Simulation summary

rev-vdW-DF2 run on monoclinic Ta2Te3 (space group C2/m), -0.5% biaxial strain parallel to (001) finished: volume = 26.0 Å³/atom [measured: unstrained Ta2Te3 (C2/m): volume = 25.83 Å³/atom (diffraction)]
PET-OMat-S (machine-learned potential) run on LaTiNi2Ge2 (space group P-3m1), +2% biaxial strain in the (0001) plane finished: volume = 18.0 Å³/atom
PET-MAD-S 1.6 (machine-learned potential) run on tetragonal NbW4Mo5 (space group P4/mmm) finished: volume = 16.1 Å³/atom
r²SCAN+rVV10 run on tetragonal LaAu6Si2 (space group P4/mmm), +0.8% biaxial strain parallel to (001) finished: volume = 18.5 Å³/atom
PET-OMAD-S (machine-learned potential) run on rhombohedral Nb3Ta2Mo2 (space group R-3m) finished: volume = 16.9 Å³/atom
GGA-PBEsol run on tetragonal Cs2CrClBr5 (space group I4mm), FM finished: volume = 31.6 Å³/atom
MACE-MPA-0 (machine-learned potential) run on tetragonal Hf5Mn4Co (space group P4/mmm) finished: volume = 15.8 Å³/atom
r²SCAN+SOC run on NbW2Al (space group P4/mmm), P4/mmm order with 33% unlike pairs finished: volume = 16.2 Å³/atom
GGA-PBEsol run on trigonal Ga5AlN3P3 (space group P3m1) finished: volume = 15.4 Å³/atom
HSE03 run on Ni4IrPdGe2 (space group P-4m2) finished: volume = 12.3 Å³/atom
r²SCAN run on monoclinic MoAs2 (space group C2/m), +2.4% biaxial strain parallel to (001) finished: volume = 17.5 Å³/atom [measured: unstrained MoAs2 (C2): volume = 16.77 Å³/atom (diffraction)]
CHGNet 0.3.0 (machine-learned potential) run on tetragonal Zr5WZn2 (space group I4/mmm), -1% biaxial strain parallel to (110) finished: volume = 20.0 Å³/atom
PET-OMat-S (machine-learned potential) run on Sc4CdCu2Zn (space group R-3m), +1.5% biaxial strain in the (0001) plane finished: volume = 19.3 Å³/atom
r²SCAN+SOC run on trigonal Ti6Sc2N (space group P-3m1) finished: volume = 17.2 Å³/atom
rev-vdW-DF2 run on N (space group P21), at 3 GPa (remark: doubtful: the cell isn't fully relaxed) finished: volume = 15.1 Å³/atom
mBEEF run on hexagonal Cs2AgCuTe2 (space group P-6m2) finished: volume = 36.6 Å³/atom